At the optB86b-vdW level, the (100) surface of beta-Sn [I41/amd] (17.5 Å film) shows a work function Φ of 4.18 eV. Experiment gives it a work function of 4.4 eV ((100) face).
At the SevenNet-l3i5 (machine-learned potential) level, Ca$_4$MgPb$_3$Ge$_4$ [No. 215] shows a mean atomic volume of 28.5 A^3/atom.
According to PW91, a (100) film of LiAl$_3$ (ca. 10 Å thick, outermost aluminum exchanged for indium) has a work function Φ of 4.09 eV.
According to GGA-PBE, the (100) facet of TiSiO$_4$ [No. 65] (12.6 Å thick layer) has a CBM depth below vacuum of 6.16 eV.
At the GGA-PBEsol level, the (010) facet of In$_2$GaAs$_3$ [No. 9] (12.6 Å thick layer) shows an average nearest-neighbour interatomic distance of 2.505 Å, an extent of the slab's atomic coordinates along the surface normal of 11.19 Å and a min. internuclear distance of 2.420 Å.
At the HSE level, the (11$\bar{2}$0) facet of Pb$_2$SeTe [No. 166] (4.5 Å thick layer) shows a theoretical min. direct gap of 1.977 eV. As measured, bulk PbSe0.5Te0.5 (alloy, Fm-3m) has a band gap of 0.3 eV (300 K, optical gap).
According to r²SCAN, Sc$_4$As$_3$P [No. 221] has a mean atomic volume of 20.2 A^3/atom.
At the GGA-PBEsol level, the (110) surface of cubic K2SiF6 [Fm-3m] (8.6 Å film) shows a surface formation energy of 0.19 J m-2.
At the PET-OMAD-S (machine-learned potential) level, TaNbP$_2$ [No. 7] shows a lowest optical phonon frequency at Γ (imaginary shown as negative) of 122.1 1/cm.
At the GGA-PBEsol level, the (100) facet of α-ThSi2-type LaSi$_2$ [No. 141] (4.3 Å thick layer) (remark: doubtful) shows a density of states N(E) averaged over approximately E$_F$ ± 0.2 eV of 0.317 states/eV per atom.
At the GGA-PBE level, the (11$\bar{2}$0) facet of MnZn$_4$Se$_5$ [No. 160] (4.1 Å thick layer) shows a total magnetic moment per atom of 0.50 μB/atom.
According to GGA-PBEsol, Nb$_2$InC MAX phase has a density of states N(E) averaged over approximately E$_F$ ± 0.4 eV of 0.435 states/eV per atom.
According to LDA, a freestanding sheet of BiGeSbTe4 [R3m] (1L) has a formation energy from the elements of -0.09 eV/atom.
According to MACE-MPA-0 (machine-learned potential), a Te$_\text{Se}^{0}$ center (site 4 of 6) in HfTaSe$_3$Te [No. 6] (24-atom cell, μ$_i$ = μ$_i$(pure element)) (remark: doubtful: it includes the strain energy of another functional's geometry) has a defect formation energy of 0.96 eV.
At the HSE06@PBE level, a (010) film of K$_2$Au$_2$GeSe$_4$ (about 10 Å thick, orientation given in the ordered crystal's axes, with tellurium in place of the outermost selenium) shows a CBM depth below vacuum of 3.56 eV.
At the GGA-PBEsol level, a Ga$_\text{Ge}$ center in rhombohedral GeTe (1 out of 16) shows a ΔE$_{sub}$ of -0.13 eV.
At the optB86b-vdW level, Ru2Pt5Ge2Si2 [P3m1] (remark: doubtful: it includes the strain energy of another functional's geometry) shows a formation energy from the elements of -0.26 eV/atom.
According to GGA-PBEsol, Ga$_4$As$_3$P [No. 215] has a mean atomic volume of 22.0 A^3/atom.
At the LDA level, a V$_\text{Ge}^{0}$ center in GeSb$_2$Te$_4$ [No. 166] (28-atom cell, μ$_i$ = μ$_i$(pure element)) (remark: doubtful: it includes the strain energy of another functional's geometry) shows a defect formation energy of 1.01 eV.
At the optB88-vdW level, a (010) film of CoFe (around 10 Å thick, {110} surface in the parent cubic setting) shows a total magnetic moment per atom of 2.15 μB/atom.
At the PW91 level, scheelite-type AgTcO4 [I41/a] shows a mean atomic volume of 14.0 A^3/atom. As measured, it has a volume of 13.84 Å³/atom (100 K, diffraction).
According to BLYP, a (001) film of CoCu$_2$ (slab thickness of about 11 Å) has a density of states N(E) averaged over approximately E$_F$ ± 0.2 eV of 0.896 states/eV per atom, a spin polarization near the Fermi level of -62.85 % and a largest local spin magnetic moment μ$_{spin}$ of 1.526 μB.
According to EAM (force field), Fe$_3$Ni$_2$ [No. 166] has a mean atomic volume of 11.6 A^3/atom.
According to vdW-DF-cx, Na4BrF3 [Pm-3m] has a direction-averaged hole mass m$_h$ (harmonic mean) of 1.843 mₑ, a Hill-averaged shear modulus G$_H$ of 19.76 GPa, a Hill Young's modulus E$_H$ of 48.38 GPa, a Poisson's ratio (Hill) of 0.225, a polycrystalline longitudinal sound velocity of 4.561 km/s and a v$_t$ (polycrystal) of 2.719 km/s.